Simulation summary

Within PBE, wurtzite ZnSe is found to have a computed band gap of 1.1 eV. Measurements on it find a band gap of 2.8 eV (wurtzite, 300 K, direct). Within PBE, Al2GaInSb4 (Pm, no. 6) is found to have a mean bond length between the Sb site and its 4 nearest neighbours of 2.741 Å. A sheet of SnSb2Te4 (+0.8% equibiaxial in-plane strain) was studied in PBE+SOC, where its computed minimum direct energy gap equals 0.583 eV. Within PBE, a sheet of ZrHfS2Se2 (-1.5% equibiaxial in-plane strain) is found to have a CBM depth below vacuum of 5.2 eV. HfNb2TiO8 (Cmm2) was studied in PBE (remark: doubtful), where its electronic density of states near the Fermi level (within about 0.4 eV) equals 0.454 states/eV per atom and its spin polarization near the Fermi level equals 47.57 %. NbTaS5 (Amm2, no. 38) was studied in SevenNet-0 (machine-learned potential) (remark: doubtful: it relaxed to a cell whose proportions differ from the given one's by over 8%), where its V/N equals 25 Å^3/atom. Nb2Se8I (I422) was studied in PBE, where its D_calc equals 5.038 g/cm^3, its mean nearest-neighbour distance equals 2.534 Å, its unit cell dimension a equals 9.798 Å, its c-axis lattice parameter equals 12.97 Å and its mean bond length between the Nb site and its 8 nearest neighbours equals 2.673 Å. As measured, Nb2Se8I (I422) has a = 9.515, c = 12.8 Å ((TaSe4)2I type, single crystal, X-ray diffraction). Within PBEsol, Ga4PAs2Sb (Pm, no. 6) (ε_biax = -0.5% in the (100) plane) is found to have a computed band gap of 0.0 eV. GaCo2Ti (P4/mmm, no. 123) (with the lattice vectors of TiCo2Al) was studied in PBE, where its net magnetic moment μ equals 0.2 μ_B/atom. Measurements on unstrained GaCo2Ti (L2_1, Fm-3m) find a saturation moment per atom of 0.205 μB. Within LAK, GaB5N5Sb (P3m1, no. 156) is found to have a computed band gap of 0.0 eV. Sn2BrI3 (P3m1, no. 156) was studied in HSE06@PBE, where its computed band gap equals 2.3 eV. Within GFN1-xTB (tight binding), SnSi11 (C222) (-0.75% biaxial strain in the (001) plane) is found to have an electronic density of states near the Fermi level (within about 0.4 eV) of 0.504 states/eV per atom, a strain energy of 1.560 meV/atom and a mean biaxial stress (tension positive) of -1.934 GPa. Within PET-OMAD-S+D3(BJ) (machine-learned potential), HfCl4 (P2/c, no. 13) is found to have a V/N of 25 Å^3/atom. In the lab, it shows a volume of 27.35 Å³/atom (diffraction). Within PBE, CoSi (Fm-3m) (remark: doubtful) is found to have an E_form of 0.1 eV per atom. When CoSi (FeSi type, P213) is measured, the formation enthalpy is -0.52 eV/atom. Mo was studied in optB88-vdW, where its electronic density of states near the Fermi level (within about 0.2 eV) equals 0.650 states/eV per atom, its Fermi velocity averaged over the Fermi surface equals 7.720 10⁵ m/s, its Hill-averaged shear modulus G_H equals 113.2 GPa, its E_Hill equals 296.5 GPa, its single-crystal elastic constant C11 equals 454.0 GPa and its single-crystal elastic constant C12 equals 162.6 GPa. Measurements on it find a shear modulus of 125 GPa (bcc, polycrystal), a Young's modulus of 343 GPa (298 K, wire), a C11 of 460 GPa (bcc, single crystal, 298 K) and a C12 of 163 GPa (body-centered cubic, quoted earlier experiment). Within LAK, 4H-Ag (+6.75% [1-100]/[0001] shear strain) (remark: doubtful) is found to have a Fermi velocity averaged over the Fermi surface of 13.78 10⁵ m/s. Within revTPSS, GeSe (P6_3/mmc, no. 194) (remark: doubtful: it includes the strain energy of another functional's geometry) is found to have an E_form of -0.2 eV per atom. Experiment gives GeSe (Pnma) a formation enthalpy of -50.3 kJ/mol (298.15 K, fluorine combustion calorimetry). Within PBE, Ti2V2Si3Ni (Pm, no. 6) is found to have an electronic density of states near the Fermi level (within about 0.2 eV) of 0.735 states/eV per atom. Within LDA, WVS3Se (P3m1, no. 156) (remark: doubtful: it includes the strain energy of another functional's geometry) is found to have an E_form of -1.0 eV per atom. SnSi3 (R3m) (+1.5% uniaxial strain along [0001]) was studied in GFN1-xTB (tight binding), where its V/N equals 24 Å^3/atom. Within HSE06, a sheet of GaGe2SbS5 (with the lattice vectors of ScGe2SbS5) is found to have a computed minimum direct energy gap of 1.119 eV. Within MACE-MPA-0 (machine-learned potential), hexagonal ZnTe (P6_3mc, no. 186) is found to have a V/N of 30 Å^3/atom. Experiment gives it a volume of 27.59 Å³/atom (diffraction). Zr3CN (R-3, no. 148) ([0001] axis strained by +1.6%, remaining dimensions unchanged) was studied in PET-MAD-S 1.6 (machine-learned potential), where its strain energy equals 3.519 meV/atom and its uniaxial stress (tension positive) equals 4.741 GPa. Within Stillinger-Weber (force field), Cd3HgS3Se (P3m1, no. 156) is found to have a V/N of 26 Å^3/atom.